DFT results

AgCrTiS4 (P2/m) / r²SCAN / calculated maximum gap around the Fermi energy: 0.357 eV / calculated energy gap between occupied and unoccupied states: 0.357 eV
CdZn3Sn2O8 (R-3m), neutral Cd-on-Sn antisite, 28-atom cell / r²SCAN+D3(BJ) / calculated maximum gap around the Fermi energy: 0.615 eV / calculated energy gap between occupied and unoccupied states: 0.000 eV
MnHgC4N4S4 (P1), point defect C_{N}[0], 28-atom supercell / HSE / calculated maximum gap around the Fermi energy: 1.917 eV / calculated energy gap between occupied and unoccupied states: 1.917 eV / M_tot per cell: 9 Bohr magnetons / max. atomic spin moment m_s: 4.478 Bohr magnetons
Fr2TlTaO4 (Imm2), point defect S_{O} (5-fold site), 6.25% S substitution / DD-RSH-CAM / calculated maximum gap around the Fermi energy: 5.944 eV / calculated energy gap between occupied and unoccupied states: 5.944 eV
CsSrF3 (P4/mbm), neutral Sr-on-Cs antisite, 40-atom cell / optPBE-vdW / calculated maximum gap around the Fermi energy: 6.005 eV / calculated energy gap between occupied and unoccupied states: 0.000 eV
Ni2SiO4 spinel, point defect Te_{Ni}, on 1 of 8 sublattice sites / r²SCAN+rVV10 / calculated maximum gap around the Fermi energy: 0.608 eV / calculated energy gap between occupied and unoccupied states: 0.608 eV
orthorhombic SiSe2 / DD-RSH-CAM / calculated maximum gap around the Fermi energy: 3.234 eV / calculated energy gap between occupied and unoccupied states: 3.234 eV; vs experiment: SiSe2 (phase not stated): band gap = 2.4 eV
In2Ga4P5As (P3m1) / PBEsol+D3(BJ) / calculated maximum gap around the Fermi energy: 0.850 eV / calculated energy gap between occupied and unoccupied states: 0.850 eV
Ga3AlBAs5 (Imm2), point defect Be_{Al}, on 1 of 5 sublattice sites / HSE (remark: doubtful: the k-mesh, or the interpolation on it, may be too coarse) / calculated maximum gap around the Fermi energy: 1.221 eV
Sr4Ti3O10 (I4/mmm), point defect Zr_{Sr} (9-fold site), 12.5% Zr substitution / GGA-PBEsol (remark: doubtful: the moment doesn't fit the electron count, so bands are partly filled on this k-mesh) / calculated maximum gap around the Fermi energy: 2.156 eV / calculated energy gap between occupied and unoccupied states: 0.000 eV; vs experiment: Sr4Ti3O10 (I4/mmm): band gap = 3.39 eV (film, 49.3 nm, in the basal plane, ellipsometry and reflectivity)
rhombohedral LaGaO3 (R-3c), Ir substituting for Ga, 1 in 8 / GGA-PBEsol / calculated maximum gap around the Fermi energy: 2.232 eV / calculated energy gap between occupied and unoccupied states: 2.232 eV; vs experiment: undoped LaGaO3 (Pnma): band gap = 4.4 eV
Sr4IrO6 (R-3c), point defect Ni_{Ir}, on 1 of 4 sublattice sites / CAM-B3LYP (remark: doubtful: the cells may be in different spin or electronic states, so their differences needn't come from the stated change) / calculated maximum gap around the Fermi energy: 2.051 eV / calculated energy gap between occupied and unoccupied states: 0.000 eV / max. atomic spin moment m_s: 0.837 Bohr magnetons
Ba3CaF8 (I4/mmm) / WC / calculated maximum gap around the Fermi energy: 6.688 eV / calculated energy gap between occupied and unoccupied states: 6.688 eV
LuF3 (Pm-3m), neutral Lu vacancy, 32-atom cell / r²SCAN+D3(BJ) / calculated maximum gap around the Fermi energy: 5.050 eV / calculated energy gap between occupied and unoccupied states: 1.746 eV
Pb4S3Te (Pm), point defect Bi_{Pb} (site 1 of 4), on 1 of 16 sublattice sites / optB88-vdW / calculated maximum gap around the Fermi energy: 0.308 eV / calculated energy gap between occupied and unoccupied states: 0.000 eV
MgZnSi2P4 (I-4), point defect Be_{Mg}, on 1 of 5 sublattice sites / evGW0@PBEsol / calculated maximum gap around the Fermi energy: 1.905 eV / calculated energy gap between occupied and unoccupied states: 1.905 eV